Calculated properties

1. monoclinic TlSrPS4 (P21/m): r²SCAN+rVV10 volume 26.2 Å³/atom; vs measured: TlSrPS4 (Pnma): volume 25.50 Å³/atom (293 K, diffraction)